First-principles data

Crystal & Space group & Case & Functional & Remark & Result & lab value \\
\hline
α-TeVO4 & P2_1/c, #14 & - & HSEsol & - & net magnetization 0.17 μ_B/atom & - \\
ordered Sr0.5Ca0.5AuF4 & I422, #97 & - & SevenNet-0 (machine-learned potential) & - & VRH shear modulus G 20.46 GPa; modulus of elasticity (Hill average) 55.49 GPa; second-order elastic constant C11 80.13 GPa; second-order elastic constant C12 53.06 GPa; second-order elastic constant C13 53.76 GPa; second-order elastic constant C33 99.51 GPa & - \\
Mo2RhS2Se4 & P3m1 & - & MN15-L & - & near-Fermi-level density of states (DOS, window half-width ≈ 0.2 eV) 0.273 states/eV per atom & - \\
InNbF8 & Amm2, #38 & - & G0W0+BSE & - & ground-state direct-exciton binding energy 1.589 eV; optical gap (lowest bright exciton) 5.998 eV; photon energy at which the absorption coefficient reaches 10 μm⁻¹ 6.014 eV; optical reflectivity at a wavelength of 589 nm 5.666 %; real part of the complex refractive index at 589 nm 1.625 & - \\
CdSnO2Br2 & P4mm, #99 & - & DFT-PBEsol & - & theoretical electronic band gap 0.00 eV & - \\
In2GaAl2BAs6 & P1, #1 & P1-type order, 55% pairs of dissimilar atoms & DFT-HSE06 & doubtful: it includes the strain energy of another functional's geometry & relative energy taking the Cm atomic ordering with 30% unlike-species pairs as zero -0.279 meV/atom & - \\
In3B2P5 & P4/mmm, #123 & - & DFT-HSE06 & - & theoretical electronic band gap 0.00 eV & - \\
AlScGe2O7 & C2, #5 & - & DFT-r2SCAN & - & mass per unit volume 4.385 g cm⁻³; mean distance to the closest neighbouring atom 1.791 Å; a 6.349 Å; b 8.351 Å; c lattice constant 4.794 Å; conventional unit-cell parameter β 101.2 deg & - \\
Ca2MgPd4Ga3 & P-4m2 & - & PET-OMat-S (machine-learned potential) & - & lowest zone-center optical phonon frequency (negative if imaginary) 48.00 1/cm & - \\
SrMgSi & Pnma, #62 & - & DFT-r2SCAN & - & formation energy -0.46 eV atom⁻¹ & - \\
Mo2Co3Al & Cmmm, #65 & - & vdW-DF2 & - & cell volume per atom 13.3 Å³/atom & - \\
Cd4ZnO5 & R3m & at 8 GPa & DFT-HSE06 & - & theoretical minimum direct band gap 1.014 eV; median ħω of optical transitions 5.071 eV & Cd0.8Zn0.2O (alloy, Fm-3m): optical gap 2.52 eV (film, Optical gap) \\
ordered MgSn0.5Ge0.5P2 & I-4, #82 & - & MACE-MPA-0 (machine-learned potential) & - & VRH shear modulus G 24.57 GPa; modulus of elasticity (Hill average) 66.34 GPa; second-order elastic constant C11 97.52 GPa; second-order elastic constant C12 64.94 GPa; second-order elastic constant C13 62.98 GPa; second-order elastic constant C33 89.25 GPa & - \\
C10H6Se2 & P-1, #2 & at p = 1 GPa & DFT (LDA) & - & directionally averaged hole effective mass (harmonic mean) 1.890 m_0 & - \\
FeCo2B & Pnma, #62 & +0.5% biaxial strain parallel to (100) & MACE-MPA-0 (machine-learned potential) & - & cell volume per atom 9.6 Å³/atom & - \\
VPdSi & Pnma, #62 & - & DFT (LDA) & - & near-Fermi-level density of states (DOS, window half-width ≈ 0.4 eV) 0.912 states/eV per atom; spin polarisation in the vicinity of the Fermi level 8.66 %; largest atomic spin magnetic moment 0.226 Bohr magnetons & - \\